DFT results

With CHGNet 0.3.0 (machine-learned potential), we obtain for LaAg (Pm-3m) a VRH shear modulus G of 5.94 GPa, a Young's modulus (Voigt–Reuss–Hill average) of 17.13 GPa, an elastic modulus C11 of 54.32 GPa, an elastic modulus C12 of 46.50 GPa, an elastic modulus C44 of 7.86 GPa and a ν_H of 0.442. As measured, it has a C11 of 60.3 GPa (270 K, elastic constant measurement), a C12 of 43.2 GPa (270 K, elastic constant measurement) and a C44 of 20.9 GPa (270 K, elastic constant measurement).
Calculations on FeBa2HgO4 (P4/mmm) with DFT-PBEsol (remark: doubtful) yield a density of electronic states g(E) within roughly 0.2 eV on either side of the Fermi level of 0.216 states/eV per atom and a spin polarization ratio near the Fermi energy of -20.49 %.
Calculations on 1T-VCl2 (P-3m1) with PET-OMat-S+D3(BJ) (machine-learned potential) (remark: not the ground state) yield a VRH shear modulus G of 13.02 GPa, a Young's modulus (Voigt–Reuss–Hill average) of 31.91 GPa, an elastic modulus C11 of 78.19 GPa, an elastic modulus C12 of 10.04 GPa, an elastic modulus C13 of 9.44 GPa and an elastic modulus C33 of 13.94 GPa.
Calculations on NbLaPb2O6 (Pmm2) with DFT (r2SCAN) yield a ΔE_f of -2.44 eV per atom.